Computed values

According to r2SCAN+D3(BJ), C6H2Cl2O4 [P21/c] (+2% biaxial strain in the (001) plane, other dimensions held) has a hole effective mass mh* harmonically averaged over directions of 3.220 m_0, an energy difference ΔE with respect to the unstrained lattice of 1.286 meV atom⁻¹ and an average in-plane stress (σxx + σyy)/2 (tensile > 0) of 0.774 GPa.
According to PET-OMat-S (machine-learned potential), tetragonal Y2PdMn3Sn4 [P-4m2] has a formation energy per atom of -0.24 eV per atom.
According to GFN1-xTB (tight binding), rock-salt vanadium mononitride has an average volume per atom of 8.3 Å³/atom. In experiments on VN (Fm-3m), the volume is 8.77 Å³/atom (diffraction).
According to GW (G0W0 from PBE), orthorhombic GaBN2 [Aem2] has a computed E_gap of 3.88 eV.
At the WC level, cubic ScIr2Cd [Fm-3m] shows a computed E_gap of 0.00 eV.
According to LDA, tetragonal PuNTe [P4/nmm] ((001) biaxial strain, ε = +1%) has a magnetic moment per atom of 1.15 Bohr magnetons per atom.
According to HSE06+BSE, rhombohedral CsHgN3O6 [R3] has an EB of the lowest-lying direct exciton of 1.798 eV.
At the r2SCAN+rVV10 level, Th2NAsO [Cm] shows an average volume per atom of 19.8 Å³/atom.
At the LDA level, trigonal diphosphorus triselenide [P-3m1] shows a G_VRH of 23.52 GPa, a Young's modulus (Voigt–Reuss–Hill average) of 60.74 GPa, a C11 of 136.4 GPa, a C12 of 37.93 GPa, a C13 of 20.05 GPa and a C33 of 55.27 GPa.
At the PBEsol level, tetragonal MoCoPt2 [P4/mmm] shows a unit-cell edge length a of 3.782 Å, a lattice parameter c of 3.865 Å, a volumetric mass density of 16.37 g cm⁻³ and an average distance from each atom to its closest neighbor of 2.674 Å.
According to r²SCAN, monoclinic Ba2Ag2Zn4GaPb [C2] (-2.4% [010] uniaxial strain) has a unit-cell edge length a of 6.802 Å, a b-axis lattice constant of 10.29 Å, a lattice parameter c of 6.806 Å, a volumetric mass density of 7.176 g cm⁻³, an average distance from each atom to its closest neighbor of 2.788 Å and a minimum first-shell distance around Ga of 2.488 Å.
At the r²SCAN level, AgCu2Al4 [R-3m] (at 6 GPa) shows a (V − V0)/V0 of -4.757 %.
According to HSE12s, rhombohedral Sn5C4O [R-3m] has an electronic DOS in a window of about ±0.2 eV centered on the Fermi energy of 0.165 states/eV per atom.
At the r2SCAN+rVV10 level, trigonal TiRe2S4Se2 [P3m1] (at a pressure of 4 GPa) shows a computed E_gap of 0.00 eV.
At the PBEsol level, orthorhombic Sc2SbTe [Pmmn] (at the lattice parameters of Sc2SbSe) shows an incompressibility of 105 GPa.
At the r²SCAN level, orthorhombic Co2Ni2Cu3 [Imm2] (-0.5% [001] uniaxial strain) shows an electronic DOS in a window of about ±0.2 eV centered on the Fermi energy of 0.735 states/eV per atom, an electron spin polarization in an energy window around EF of -59.92 %, a largest local magnetic moment (spin contribution) of 2.002 Bohr magnetons, an energy difference ΔE with respect to the unstrained lattice of 0.191 meV atom⁻¹ and a uniaxial stress (tension positive) of -1.281 GPa.
According to HSE06+D3, HgBrI [Cmc21] has a computed E_gap of 3.35 eV. Measurements on HgBrI (alloy, Cmc21) find a band gap of 2.7 eV (approximate absorption edge from UV-vis diffuse reflectance).
According to PET-OMat-S (machine-learned potential), Mo3Re5 [P4/mmm] has an incompressibility of 302 GPa.
According to PBEsol, tetragonal Gd4MnFe3Si4 [I-42m] has a magnetic moment per atom of 2.54 Bohr magnetons per atom.
According to BEEF-vdW, tetragonal Co2IrNi3Ga2 [P-4m2] has a formation energy per atom of -0.20 eV per atom.
At the MACE-MPA-0 (machine-learned potential) level, MgCdY6Al4 [P4/mmm] shows a G_VRH of 31.33 GPa, a Young's modulus (Voigt–Reuss–Hill average) of 79.00 GPa, a C11 of 79.62 GPa, a C12 of 42.89 GPa, a C13 of 45.83 GPa and a C33 of 67.74 GPa.
At the LDA level, Zr2MnS4 [Fd-3m] (spins ferromagnetic) shows a magnetic moment per atom of 0.58 Bohr magnetons per atom.
At the r²SCAN level, orthorhombic Sc2HfNiCu2Al3 [Ima2] shows a volumetric mass density of 6.131 g cm⁻³, an average distance from each atom to its closest neighbor of 2.577 Å, a unit-cell edge length a of 7.036 Å, a b-axis lattice constant of 11.92 Å and a lattice parameter c of 6.910 Å.
At the PBEsol level, rhombohedral Hf2In2C [R-3m] ((0001) biaxial strain, ε = -1.5%) shows an average volume per atom of 18.6 Å³/atom.